WC run on cesium hexafluoroscandate (Fm-3m), in the unit cell of Rb₃ScF₆ finished: calculated direct band gap = 6.884 eV
LC-ωPBE run on silver tricyanomethanide (Ima2) finished: calculated direct band gap = 10.07 eV
GW (G0W0 from LDA) run on bismuth selenobromide (P6₃mc) finished: calculated direct band gap = 1.892 eV; vs lab value: BiSeBr (Pnma): smallest direct gap 1.54 eV (film, room-temperature photoluminescence peak)
evGW0@r2SCAN run on Mg₂SnSi₂O₈ (C2/m) finished: calculated direct band gap = 6.919 eV